Simulation summary

SnSiO4 in P2, +2% biaxial strain in the (001) plane by DFT-PBE → calculated band gap 2.65 eV
S1 Se3 W2 in P-6m2, P-6m2 order with 20% unlike pairs by PBE+D3(BJ) → calculated band gap 0.54 eV
Cd2 Se1 Te1 in P-4m2 by GW (G0W0@PBE) → calculated band gap 1.11 eV
Al2 C2 Cr3 Ti1 in P3m1, +1.12% shear strain between [1-100] and [11-20] by DFT-PBEsol → calculated band gap 0.00 eV
As1 Ga1 in F-43m, on the lattice of GaP by WC → calculated band gap 1.09 eV; vs observed: unstrained As1 Ga1 (cubic, F-43m): band gap 1.42 eV (direct)
CdS in P63/mmc, +2% uniaxial strain along [11-20] by WC → calculated band gap 0.57 eV; vs observed: unstrained CdS (phase not stated): band gap 2.4 eV (bulk macrocrystals)
Ge3 O8 Sn1 in P2, +2% uniaxial strain along [001] by HSE06@PBE → calculated band gap 3.18 eV
C1 Nb3 O2 in P-3m1 by RPBE → calculated band gap 0.00 eV
Hg2 Mg1 S2 Se1 in P3m1 by r2SCAN+D3(BJ)-ATM → calculated band gap 0.32 eV
Mo2 S3 Se1 in P2₁/m by r2SCAN+D3(BJ) → calculated band gap 0.92 eV; vs observed: Mo2 S3 Se1 (alloy, P63/mmc): optical gap 1.79 eV (1 layer, photoluminescence)
Cl4 In1 Li1 in R-3m, at 4 GPa by HSE06@PBE → calculated band gap 3.54 eV
Mo3 S3 Te5 W1 in Pm, at 3 GPa by GLLB-SC → calculated band gap 0.90 eV
ideal β-cristobalite GeO₂ in Fd-3m, on the lattice of TiO2 by HSEsol → calculated band gap 2.63 eV; vs observed: unstrained GeO2 (rutile, P42/mnm): band gap 4.68 eV
O2 Sn1 in P4₂/nmc by GW (G0W0@PBE) → calculated band gap 1.78 eV; vs observed: O2 Sn1 (rutile, P42/mnm): band gap 3.7 eV
Ge1 O1 in P4/nmm, at 0.5 GPa by GW (G0W0@PBE) → calculated band gap 1.25 eV
As1 P1 Se3 Y4 in P-6m2 by vdW-DF-cx → calculated band gap 0.00 eV
Ga1 In1 N2 in Pmc2₁ by HSE06@PBE → calculated band gap 1.57 eV; vs observed: In0.5Ga0.5N (alloy, wurtzite, P63mc): band gap 1.75 eV (film, 295 K, optical absorption)
Ge2 Pb1 Si1 in P3m1, -0.75% biaxial strain in the (0001) plane by DFT-r2SCAN → calculated band gap 0.00 eV
B3 ZnO by DFT-HSE06 → calculated band gap 2.23 eV; vs observed: band gap 3.27 eV (zinc blende)
Au2PbHfO4 in P-3m1 by DFT-PBE → calculated band gap 0.00 eV
Cs1 I3 Mn1 in P6₃/mmc, +3% biaxial strain in the (0001) plane, other dimensions held by DFT-r2SCAN → calculated band gap 2.88 eV
Ca1 O3 Ru1 in I4/mcm, on the lattice of SrRuO3 by DFT-PBEsol → calculated band gap 0.00 eV; vs observed: unstrained Ca1 O3 Ru1 (Pnma): band gap 0 eV (a metal, no gap)
ReO3-type WO₃, -1.6% biaxial strain in the (111) plane by DFT-PBEsol → calculated band gap 0.59 eV; vs observed: WO3 (P21/c): band gap 2.6 eV (n-type)
Al2 Ga3 In1 N6 in Cm, -1% uniaxial strain along [010] by rSCAN → calculated band gap 2.23 eV